DFT results

crystal  symmetry  system  method  remark  result  experiment
MgO₆Zn₅  P3m1  -  HSE06@PBE  -  calculated smallest direct gap 2.688 eV  -
AlCu  P2₁/m  +2% (010) biaxial strain  PBEsol  -  longest distance from Al to its first shell of neighbours 2.977 Å; strain normal to the (010) plane -1.716 %  -
InSc2AlO6  R3  +0.5% biaxial strain in the (0001) plane  HSE06  doubtful: it includes the strain energy of another functional's geometry  energy relative to the unstrained cell -2.450 meV/atom  -
L10 GaMn  P4/mmm  -  PET-OMat-S (machine-learned potential)  -  volume 13.5 Å³ per atom  -
SSeSr  Cc  -  PBE+D3(BJ)  -  hole mass (harmonic mean over directions) 1.131 m_e  -
ClNiO  -  2D sheet, lattice parameters set to CrOCl values  LDA  -  mean distance to the nearest neighbour 2.023 Å; height between the outermost atoms 4.692 Å; mean distance from the Ni site to its 4 nearest neighbours 1.956 Å  -
layered Li₂MnO₃  -  ε_[010] = +1.6%, uniaxial  LDA  -  net magnetic moment 0.00 μB per atom  -
GeSi5  P2/m  at 2 GPa  GFN1-xTB (tight binding)  -  hole mass (harmonic mean over directions) 0.276 m_e  -
O₆Pb₂SnTi  Amm2  -  PBE  -  mean electron effective mass 0.48 electron masses  -
Mn₂SeTe  P3m1  -  PBEsol  not the ground state  volume 27.4 Å³ per atom  -
Ag3CuIn8  C222  -  r²SCAN+D3(BJ)  doubtful: it includes the strain energy of another functional's geometry  formation energy -0.04 eV per atom  -
Co7Cu  C2/m  +0.5% uniaxial strain along [001]  MEAM (force field)  -  energy relative to the unstrained cell 0.166 meV/atom; uniaxial stress, positive in tension 0.928 GPa  -
AlGa₂O₆Sc  R3  -  PBEsol  -  calculated smallest direct gap 4.174 eV  -
GeMgO₃  I4/mcm  -  MACE-MPA-0 (machine-learned potential)  without LO-TO splitting  highest zone-center phonon frequency 814 cm⁻¹  GeMgO3 (R-3): highest zone-centre phonon = 722 cm⁻¹ (powder, Raman and infrared spectroscopy)
Sb2Te3  -  sheet, +4% uniaxial strain in its plane, at right angles to a shortest lattice vector  HSE06@PBE  -  calculated smallest direct gap 1.157 eV  -
BiCr₂O₆Tl  Pmm2  -  PBEsol  -  net magnetic moment 0.40 μB per atom  -
wurtzite SZn  -  +2% biaxial strain in (0001), no Poisson relaxation  HSE06@PBE  -  calculated smallest direct gap 3.030 eV  unstrained SZn (2H, P63mc): band gap = 3.91 eV (2 K, gap at Gamma)
Co₃Ge₂SiTi₃  P6̄  -  PET-OMat-S (machine-learned potential)  -  bulk modulus 168 GPa  -
TlAlF4  I4/mcm  -  PET-MAD-S 1.6 (machine-learned potential)  -  volume 13.7 Å³ per atom  volume = 14.11 Å³/atom (diffraction)
AlHf₄N₃  P6₃/mmc  -  PBE  -  volume 13.7 Å³ per atom  -
In₄SSe₃  P3m1  -1.5% (0001) biaxial strain  PBE+D3(BJ)  -  hole mass (harmonic mean over directions) 0.216 m_e; energy relative to the unstrained cell 3.844 meV/atom; mean in-plane stress, positive in tension -1.275 GPa  -
BaAlSi  P-6m2  -0.5% biaxial strain in the (0001) plane  AM05  without LO-TO splitting  highest zone-center phonon frequency 429 cm⁻¹  -
AlGaIn₂S₆  P6̄m2  2 GPa  HSE06@PBE  -  calculated smallest direct gap 1.220 eV  -
CaK₂O₄Si  I4̄2m  -  PBEsol  -  hole mass (harmonic mean over directions) 2.533 m_e  -
rock-salt AsLa  Fm3̄m  -  PBE  without LO-TO splitting  highest zone-center phonon frequency 120 cm⁻¹  -
AlB₂P₃  Cmcm  -  rev-vdW-DF2  -  formation energy 0.09 eV per atom  -
Ba₂LiO₄Sc  P4/mmm  -  PBEsol  -  density 4.801 g/cm³; mean distance to the nearest neighbour 2.121 Å; lattice constant a 4.109 Å; lattice constant c 8.002 Å; mean distance from the Sc site to its 6 nearest neighbours 2.113 Å  -
Mo₂ReS₈Ta  Pmm2  -0.5% (010) biaxial strain  PET-OMAD-S+D3(BJ) (machine-learned potential)  -  energy relative to the unstrained cell 0.824 meV/atom; mean in-plane stress, positive in tension -1.550 GPa  -
Mg₄O₇Zn₃  R3̄m  +2.4% (0001) biaxial strain  optB88-vdW  -  mean electron effective mass 0.32 electron masses  -
alpha-quartz SiO2  P3221  -2% biaxial strain in the (0001) plane  Vashishta (force field)  -  volume 12.2 Å³ per atom  unstrained SiO2 (P3221): volume = 12.58 Å³/atom (298 K, diffraction)
CdMg₂Se₆Zn₃  P3m1  +0.5% (112̄0) biaxial strain  CHGNet 0.3.0+D3(BJ) (machine-learned potential)  -  energy relative to the unstrained cell 0.223 meV/atom; mean in-plane stress, positive in tension 0.282 GPa  -
Al₂AsP  R3m  -  r2SCAN  -  lowest optical phonon at the zone centre (negative if imaginary) 96.45 cm⁻¹  -